DFT results

Calculations on K2Ni3F8 in C2/m, #12 with r²SCAN+U yield a computed lowest direct bandgap of 4.92 eV.
Calculations on Hg3SeS2 in Imm2, #44 with r²SCAN+rVV10 yield an average volume per atom of 26.7 Å^3/atom.
With DFT-r2SCAN, we obtain for Sc3IrAg2 in P-3m1 an average volume per atom of 18.6 Å^3/atom.
Calculations on BaCuScSe3 in Cmcm, #63 with DFT-HSE06 yield a computed lowest direct bandgap of 1.75 eV.
Calculations on Hf7ZrO16 in P-1, #2 with DFT-r2SCAN yield a magnetic moment per atom of 0.00 μ_B/atom.
Calculations on CuGaI4 in I-4, #82 with DFT-r2SCAN yield an average volume per atom of 37.9 Å^3/atom. Experimentally, it has a volume of 35.91 Å³/atom (diffraction).
With DFT-HSE06, we obtain for zircon (ZrSiO4) an enthalpy of formation of -3.29 eV atom⁻¹. As measured, ZrSiO4 (I41/amd) has a formation enthalpy of -2023.8 kJ/mol, or -3.4959 eV/atom (zircon, 298 K).
Calculations on SrNiAl4 in Pmma, #51 with DFT-r2SCAN yield an average volume per atom of 19.0 Å^3/atom.
Calculations on wurtz-stannite Li2CdGeO4 with r²SCAN+rVV10 yield a CB to CB+1 separation ΔE at the CBM k-point of 2.83 eV, a smallest energy separation to the next band among states near the valence band maximum of 0.00 eV, a m_h* along the lightest direction of 1.20 m₀, a m_h* along the heaviest direction of 11.39 m₀, a splitting between the spin-up and spin-down valence band maxima of 0.00 eV and an energy separation to the next band at the valence band maximum of 0.00 eV.
With DFT-r2SCAN, we obtain for CoAl2 in Fd-3m a bulk modulus B of 144 GPa.
With anisotropic Eliashberg theory in r²SCAN, we obtain for Rh3Zn4 in R-3 an anisotropic Migdal–Eliashberg critical temperature T_c calculated with r²SCAN of 0.0 K.
Calculations on SrCa2Ir in Pnma, #62 with DFT-r2SCAN yield a computed band gap of 0.00 eV.
With DFT-HSE06, we obtain for Cs3MnF7 in P4/mbm (remark: the magnetic order is undecided) a magnetic moment per atom of 0.27 μ_B/atom.
Calculations on Sn2Te3 in Pnma, #62 (temperature: 300) with HSE06+D3 (remark: without scattering by electrons) yield a phonon thermal conductivity in the direction of highest conductivity at 300 K from HSE06 Boltzmann transport calculations of 1.67 W/(m K), an average isotopically pure lattice thermal conductivity at 300 K (BTE, HSE06) of 0.84 W/(m K), a κ_lat (a axis, 300 K, HSE06 BTE) of 0.47 W/(m K), a lattice thermal conductivity κ_b at 300 K from HSE06 BTE calculations of 1.67 W/(m K) and a component of the lattice thermal conductivity tensor along c at 300 K (DFT-HSE06, BTE) of 0.36 W/(m K).
With r²SCAN+rVV10, we obtain for Sb2P3Te9 in P2_1/c, #14 an average volume per atom of 32.4 Å^3/atom.
With r²SCAN+rVV10, we obtain for Nd3AlSe6 in Cmc2_1, #36 a density ρ of 5.56 g/cm^3 and a formation energy ΔE_cp relative to the most competing phases of 17 meV per atom.
With DFT-r2SCAN, we obtain for Th2Sb3Se in P4mm, #99 a magnetic moment per atom of 0.00 μ_B/atom.
With DD-r²SCANH with spin-orbit coupling, we obtain for potassium trithiostannate in P-1, #2 a computed band gap of 4.50 eV.
With DFT-r2SCAN, we obtain for DyGa3 in Pm-3m, #221 a shear elastic modulus of 43 GPa and a Young modulus of 108 GPa.
With strained cells' stresses (r²SCAN), we obtain for LaCdAsO in P4/nmm an input longitudinal modulus for the AMSET calculation of 119 GPa.
Calculations on GaCrTeO6 in P4_2nm, #102 (temperature: 300) with DFT-PBEsol (remark: without scattering by spins) yield a phonon thermal conductivity κ_ph in the best heat-conducting direction at 300 K (Boltzmann transport, PBEsol functional) of 23.54 W/(m K), a PBEsol-BTE mean phonon thermal conductivity at 300 K neglecting phonon-isotope scattering of 21.69 W/(m K), an a-axis lattice thermal conductivity at 300 K (BTE, PBEsol) of 20.02 W/(m K), a lattice thermal conductivity along the b axis at 300 K from the Boltzmann transport equation with PBEsol of 20.02 W/(m K) and a c-axis lattice thermal conductivity at 300 K (BTE, PBEsol) of 23.54 W/(m K).
Calculations on RbLaTa2O7 in P4/mmm with DFT-HSE06 yield a magnetic moment per atom of 0.00 μ_B/atom.
Calculations on BaCuGa in P2_13, #198 with anisotropic Eliashberg theory in r²SCAN yield a T_c (anisotropic Eliashberg, r2SCAN, any SOC correction included) of 0.0 K.
Calculations on RbAg3In2 in Cmcm with DFT-r2SCAN yield a density ρ of 6.68 g/cm^3, a formation energy ΔE_cp relative to the most competing phases of 45 meV per atom, an atomization energy per atom of 2.45 eV atom⁻¹ and a total density of states (TDOS) at E_F of 0.31 per eV per atom.
Calculations on Zr4Ir2N in Fd-3m, #227 with DFT-r2SCAN yield an average volume per atom of 17.1 Å^3/atom.
Calculations on ZnBe2Se3 in Cc, #9 with DFT-HSE06 yield a computed lowest direct bandgap of 3.82 eV, a computed band gap including spin-orbit coupling of 3.39 eV, a density ρ of 4.69 g/cm^3 and a formation energy ΔE_cp relative to the most competing phases of 18 meV per atom.
With DFT-r2SCAN, we obtain for MoFeSi in Pnma, #62 a computed band gap of 0.00 eV.
Calculations on KCaF3 in Pnma with DFT-r2SCAN yield a magnetic moment per atom of 0.00 μ_B/atom.
With strained cells' levels (r²SCAN, without spin-orbit coupling), we obtain for Al2Te2Se in Cc, #9 (temperature: 600, bands: hse06, carriers: electrons, doping: 19) a deformation potential Ξ of the conduction band of 1.7 eV.
With DFT-r2SCAN, we obtain for Mg5In2 in Ibam, #72 a resistivity ρ at 300 K of 15.5 micro-ohm cm.
With Boltzmann equation in the hybrid HSE06, we obtain for CrGeSbO6 in P4_2nm, #102 (remark: without scattering by spins) an anisotropy factor κ_lat(max)/κ_lat(min) at T = 300 K from the BTE with the HSE06 hybrid functional of 1.26, a phonon thermal conductivity κ_ph in the direction where it is lowest, from the Boltzmann equation with HSE06 at 300 K of 32.06 W/(m K) and a directionally averaged HSE06 κ_L at 300 K of 34.83 W/(m K).
With r²SCAN, from the optical spectrum, we obtain for Fe5Ga3 in Cmmm an intraband plasma frequency of 5.48 eV.